According to PBE, Al1 Co1 (P6$_{3}$/mmc) has an average volume per atom of 12.4 Å³/atom.
According to CHGNet 0.3.0 (machine-learned potential), hexagonal CsCdBr$_{3}$ has an average volume per atom of 36.9 Å³/atom. Experimentally, CsCdBr3 (P63mc) has a volume of 34.87 Å³/atom (293 K, diffraction).
At the rev-vdW-DF2 level, ordered Bi$_{2}$Se$_{1.5}$Te$_{1.5}$ (P2/m) shows an average volume per atom of 32.9 Å³/atom.
At the PBEsol level, ordered Ca$_{0.5}$Sr$_{0.5}$TiO$_{3}$ (Amm2) (-1% isotropic strain within the (001) plane) shows an average volume per atom of 11.5 Å³/atom.
At the SCAN level, NaCl-type AlP shows an average volume per atom of 15.9 Å³/atom.
According to LDA, ordered Sn$_{0.5}$Ge$_{0.5}$O (Cmc2$_{1}$) (under 4 GPa) has an average volume per atom of 14.1 Å³/atom.
At the WC level, As1 Cu1 Na1 (P6$_{3}$/mmc) shows an average volume per atom of 20.1 Å³/atom.
At the PBE+D3(BJ) level, Co1 S2 Se2 V1 (P-6m2) shows an average volume per atom of 17.3 Å³/atom.
At the LDA level, 2H-SiC (P6$_{3}$mc) (uniaxially strained by -1% along [1-100]) shows an average volume per atom of 10.1 Å³/atom. Measurements on unstrained SiC (P63mc) find a volume of 10.34 Å³/atom (diffraction).
At the PBE+U level, Sr2FeO3F (P4/nmm) shows an average volume per atom of 14.5 Å³/atom. Experimentally, it has a volume of 13.95 Å³/atom (diffraction).
According to EAM (force field), fcc Au (under 2 GPa) has an average volume per atom of 16.8 Å³/atom. In experiments on Au (Fm-3m) at ambient pressure, the volume is 16.88 Å³/atom (293 K, diffraction).
At the PET-OMat-S (machine-learned potential) level, ordered SnGe$_{0.5}$Si$_{1.5}$N$_{4}$ (C2) (-0.8% isotropic strain within the (001) plane) shows an average volume per atom of 11.7 Å³/atom.
At the PET-MAD-S 1.6 (machine-learned potential) level, GaAlSb2 (P3m1) (+0.75% uniaxial strain along [11-20]) shows an average volume per atom of 29.3 Å³/atom.
According to PET-OMat-S (machine-learned potential), Cu2 Ni1 Sn1 (Amm2) has an average volume per atom of 13.8 Å³/atom. Experimentally, Cu2 Ni1 Sn1 (Fm-3m) has a volume of 13.26 Å³/atom (diffraction).
At the PBE level, Au2 Si1 (Fd-3m) shows an average volume per atom of 19.5 Å³/atom.
According to PET-OMat-S+D3(BJ) (machine-learned potential), ordered Ga$_{0.5}$Al$_{0.5}$N (P3m1) (uniaxially strained by +1.5% along [1-100]) has an average volume per atom of 11.0 Å³/atom.
According to PBEsol, ordered Cs$_{0.5}$Rb$_{0.5}$PbI$_{3}$ (P4/mmm) has an average volume per atom of 48.6 Å³/atom.
At the SevenNet-l3i5 (machine-learned potential) level, Ga1 S4 Ti2 (Fd-3m) (under 9 GPa) shows an average volume per atom of 17.6 Å³/atom.
According to r2SCAN, rock-salt InN (Fm-3m) (+0.75% uniaxial strain along [001]) has an average volume per atom of 12.7 Å³/atom. Measurements on unstrained InN (P63mc) find a volume of 15.39 Å³/atom (diffraction).
According to r2SCAN, ordered ZnS$_{0.5}$Se$_{0.5}$ (P3m1) (-2.4% isotropic strain within the (0001) plane) has an average volume per atom of 20.4 Å³/atom.
According to r2SCAN, Cu2 S3 Sn1 (Cm) (uniaxially strained by +1% along [100]) has an average volume per atom of 20.1 Å³/atom. Experiment gives unstrained Cu2 S3 Sn1 (Cc) a volume of 20.06 Å³/atom (293 K, diffraction).
At the PET-OMat-S (machine-learned potential) level, ordered K$_{1.5}$Na$_{1.5}$Cu$_{3}$As$_{2}$ (Cm) shows an average volume per atom of 22.8 Å³/atom.
At the PBE level, Au1 Cu2 (P-3m1) shows an average volume per atom of 14.4 Å³/atom.
According to PBEsol, Ag1 I2 In1 (I4/mcm) (+2% isotropic strain within the (110) plane) has an average volume per atom of 32.0 Å³/atom.
According to SevenNet-0 (machine-learned potential), Co3 F8 Li4 O1 (Cm) (+1% isotropic strain within the (100) plane) has an average volume per atom of 10.1 Å³/atom.
At the MACE-MPA-0 (machine-learned potential) level, Ca2CoAg (P4/mmm) (+2% biaxial strain in the (001) plane) shows an average volume per atom of 23.4 Å³/atom.
At the LDA level, cubic BaSnO3 (Pm-3m) shows an average volume per atom of 13.6 Å³/atom. Measurements on it find a volume of 13.87 Å³/atom (diffraction).
According to revTPSS, rock-salt PbSe (Fm-3m) (+1% isotropic strain within the (001) plane) has an average volume per atom of 29.5 Å³/atom. In the lab, unstrained PbSe (Fm-3m) shows a volume of 28.45 Å³/atom (120 K, diffraction).
At the LAK level, SrPd2As2 (I4/mmm) shows an average volume per atom of 20.8 Å³/atom.
At the r2SCAN level, MnP-type NiSi (+2% isotropic strain within the (001) plane) shows an average volume per atom of 12.2 Å³/atom. Experiment gives unstrained NiSi (Pnma) a volume of 12.15 Å³/atom (diffraction).
According to PBEsol, Cd1 Cu1 (Pm-3m) has an average volume per atom of 15.3 Å³/atom.
At the PBE level, ordered PtNiGe$_{0.5}$Si$_{1.5}$ (Pm) (uniaxially strained by +2% along [100]) shows an average volume per atom of 14.2 Å³/atom.